Compound & Space group & System & Theory & Result & measured \\
\hline
CCrN₂Nb₂ & I4/mmm, no. 139 & - & LDA & average DOS within approximately ±0.2 eV of the Fermi level 0.433 states/eV per atom; DOS spin polarization near E_F 13.05 %; largest single-site spin moment (m_max) 1.798 Bohr magnetons & - \\
MnCu5Sb & P4/mmm & - & r²SCAN & average DOS within approximately ±0.2 eV of the Fermi level 0.381 states/eV per atom; DOS spin polarization near E_F -13.79 %; largest single-site spin moment (m_max) 4.009 Bohr magnetons; orbital moment of the most magnetic element 0.008 Bohr magnetons & - \\
NpCo₂ intermetallic & Fd-3m, no. 227 & (001) biaxial strain, ε_∥ = +2.25%, ε_⊥ = 0 & PBEsol & average DOS within approximately ±0.2 eV of the Fermi level 2.577 states/eV per atom; largest single-site spin moment (m_max) 0.000 Bohr magnetons; strain energy 41.91 meV/atom; average in-plane stress (σ_xx + σ_yy)/2 (tensile > 0) 14.27 GPa & unstrained NpCo2 (Fd-3m): ordered moment 0.5 μB (powder, for Np, 5 K, polarized neutron diffraction at 60 kOe) \\
Hf₂Ir₃Ni₃ intermetallic & Pmmm, no. 47 & (010)-plane biaxial strain: +0.75% & MS-PBEl & average DOS within approximately ±0.2 eV of the Fermi level 0.814 states/eV per atom & - \\
ZnTiGa₂ intermetallic & P4/mmm, no. 123 & - & optB88-vdW & average DOS within approximately ±0.2 eV of the Fermi level 0.298 states/eV per atom; average band velocity magnitude at E_F 6.583 10⁵ m/s & - \\
Ni₂AuSn intermetallic & Amm2, no. 38 & - & vdW-DF-cx & average DOS within approximately ±0.2 eV of the Fermi level 0.700 states/eV per atom & - \\
Pt₂Al₃ intermetallic & P-3m1, no. 164 & - & rev-vdW-DF2 & average DOS within approximately ±0.2 eV of the Fermi level 0.174 states/eV per atom & - \\
Ti2MoGe2Si4 & C222 & -0.75% biaxial strain in the (100) plane & r²SCAN-L & average DOS within approximately ±0.2 eV of the Fermi level 0.296 states/eV per atom & - \\
AsC₂GaMn₄ & P-6m2, no. 187 & ferromagnetically ordered & AM05 & average DOS within approximately ±0.2 eV of the Fermi level 0.622 states/eV per atom; DOS spin polarization near E_F -23.35 %; largest single-site spin moment (m_max) 1.751 Bohr magnetons & - \\
LuAg₂ intermetallic & P6/mmm, no. 191 & in the unit cell of LuIn₂ & r²SCAN+SOC & average DOS within approximately ±0.2 eV of the Fermi level 0.681 states/eV per atom; average band velocity magnitude at E_F 5.886 10⁵ m/s & - \\
CuCo₂Ni intermetallic & I-4m2, no. 119 & - & LDA & average DOS within approximately ±0.2 eV of the Fermi level 1.127 states/eV per atom; average band velocity magnitude at E_F 2.505 10⁵ m/s; DOS spin polarization near E_F -68.78 %; Hill-averaged shear modulus G_H 101.8 GPa; VRH-averaged elastic modulus E 267.9 GPa; elastic stiffness coefficient c11 313.7 GPa & - \\
YCr2Si2 & I4/mmm & - & HSE06 & average DOS within approximately ±0.2 eV of the Fermi level 0.270 states/eV per atom; largest single-site spin moment (m_max) 3.283 Bohr magnetons & - \\